Simulation summary

PBE run on PdCoGeSi in P21 finished: volume = 13.9 Å³ per atom
PBE run on lead calcium chloride (Pb2CaCl6) in I4/mmm finished: volume = 30.5 Å³ per atom
PBEsol run on In5GaSb3As3 in Cm finished: volume = 30.3 Å³ per atom
PBEsol run on cerium titanium aluminum oxide (Ce2TiAlO6) in P4/mmm finished: volume = 11.2 Å³ per atom
LDA run on tetragonal Tl-2201, +1.5% isotropic strain within the (100) plane finished: volume = 15.4 Å³ per atom; vs lab value: unstrained Tl2Ba2CuO6 (Cmce): volume 15.87 Å³/atom (diffraction)
PBE run on tantalum lead sulfide (TaPbS2) in P63/mmc, -1.6% isotropic strain within the (0001) plane finished: volume = 21.6 Å³ per atom
MEAM (force field) run on rock-salt titanium nitride, +1% isotropic strain within the (110) plane finished: volume = 9.7 Å³ per atom; vs lab value: unstrained TiN (Fm-3m): volume 9.49 Å³/atom (diffraction)
r2SCAN run on La-Rh-Cd compound La2Rh2Cd in P4/mbm finished: volume = 23.4 Å³ per atom
PBEsol run on VSnO4 in Cmmm finished: volume = 11.0 Å³ per atom
PBE run on W4Cr in R-3m finished: volume = 15.3 Å³ per atom
PBE run on gallium antimonide-I finished: volume = 29.9 Å³ per atom
MACE-MPA-0 (machine-learned potential) run on titanium molybdenum nitride (Ti3MoN2) in Imm2, -1% isotropic strain within the (100) plane finished: volume = 12.4 Å³ per atom